First-principles data

TASK predicts that MgZn4S5 (P3m1) has a computed band gap of 3.95 eV.
GW (G0W0 from r2SCAN) predicts that Hg2MgSe3 (Imm2, #44) (start: r²SCAN) has a computed band gap of 1.09 eV.
HSE06 gives In7Te10 (R32) a computed band gap of 1.73 eV.
G0W0 with spin-orbit coupling predicts that InBiTeO6 (P312, #149) has a computed band gap of 3.29 eV.
HSE06 gives Zn3Ba2F10 (C2/m, #12) a computed band gap of 7.09 eV.
HSE06+D3 predicts that InHgCuTe3 (C2221, #20) has a computed band gap of 0.81 eV.
HSE06 gives cubic MgRbF3 a computed band gap of 9.43 eV.
G0W0 with spin-orbit coupling predicts that Mg2Ge3O8 (P4332, #212) has a computed band gap of 6.38 eV.
HSE06 gives AlGeSe3 (R-3) a computed band gap of 2.15 eV.
Experiment gives AlAgTe2 (I-42d) a band gap of 2.27 eV (300 K, room-temperature measurement quoted from Tell et al.). HSE06 with spin-orbit coupling gives chalcopyrite AlAgTe2 a computed band gap of 1.86 eV.
r2SCAN+U predicts that V3InO9 (C2/c, #15) has a computed band gap of 3.10 eV.
r2SCAN+rVV10 predicts that InI (Cmcm, #63) has a computed band gap of 1.23 eV.
HSE06 gives NbLi3O4 (I-43m, #217) a computed band gap of 5.65 eV.
HSE06 predicts that MnSnF6 (R-3) has a computed band gap of 3.96 eV.
HSEsol predicts that TlBrCl (Fmm2) has a computed band gap of 2.98 eV.
r²SCAN gives ScIrSi2 (Pnma) a computed band gap of 0.00 eV.